Simulation summary

When FeTe (P4/nmm) is measured, the work function is 4.43 eV (film, 10 layers, (001) face, UPS). We ran PBE+D3(BJ) on a sheet of tetragonal FeTe [P4/nmm] (1 layer) and found that its WF is 4.25 eV. We ran WC on a (10-10) slab of Ag (silver) (with a thickness of about 7 Å) and found that its WF is 4.40 eV. We ran DFT (PBEsol) on the (100) face of Au3In [Pmmn] (9.4 Å thick film) and found that its WF is 4.92 eV. We ran r2SCAN meta-GGA on the (0001) face of D019 Mg3Sn (7.7 Å thick film) and found that its WF is 3.65 eV.